Calculated properties

At the r2SCAN level, ordered Ba0.2Sr0.8O [I4/mmm] shows a calculated density of 5.22 g cm⁻³, a formation energy with respect to competing phases of 26 meV per atom and a crystal binding energy relative to isolated atoms of 5.25 eV per atom.
At the r2SCAN level, TiFeH3 [P4mm] shows a calculated density of 5.07 g cm⁻³, a formation energy with respect to competing phases of 135 meV per atom, a crystal binding energy relative to isolated atoms of 3.46 eV per atom and a N(EF) of 0.29 per eV per atom.
According to r2SCAN, ordered Cd0.5Zn0.5Cr2S4 [F-43m] has a formation energy from the elements of -1.04 eV per atom.
At the PBEsol level, ordered Sr0.5Ca0.5MnO3 [Pmn2_1] shows a formation energy from the elements of -2.35 eV per atom.
According to r²SCAN+rVV10, Cs2ScInF6 [Fm-3m] has a volume per atom of 19.8 Å³ per atom.
At the LAK level, K2NaP [P63/mmc] shows a calculated Eg of 1.08 eV.
At the HSE06 level, spinel CdIn2S4 shows a volume per atom of 23.2 Å³ per atom. Experiment gives it a volume of 22.48 Å³/atom (diffraction).
According to r²SCAN+rVV10, Cs6Ti2S9 [Pm] has a formation energy from the elements of -1.42 eV per atom.
At the r2SCAN level, full-Heusler Co2ZrGa shows a formation energy from the elements of -0.43 eV per atom.
According to HSE06, Ba3Tm2S6 [R-3c] (remark: 4f levels left out) has a calculated Eg of 3.24 eV.
At the r2SCAN level, CaTi4O9 [P4/m] shows a calculated minimum vertical gap between the valence and conduction bands of 0.90 eV.
According to r²SCAN+rVV10, HfF4 [P4/nbm] has a formation energy from the elements of -4.03 eV per atom. When HfF4 (C2/c) is measured, the formation enthalpy is -1931.8 kJ/mol (298 K).
At the r2SCAN level, DyPt2Si [Pnma] (remark: 4f moments left out) shows a magnetization M of 0.00 μ_B/atom.
At the r²SCAN+rVV10 fit to orders, mean field level, NaMnP [P4/nmm] (transition: Néel) shows a Néel temperature in the mean-field approximation from a fit to the energies of magnetic configurations of 1781 K.
At the r2SCAN level, La2FeN3 [Immm] shows a formation energy from the elements of -1.19 eV per atom.
According to r2SCAN, Heusler LuPd2In has a magnetization M of 0.00 μ_B/atom.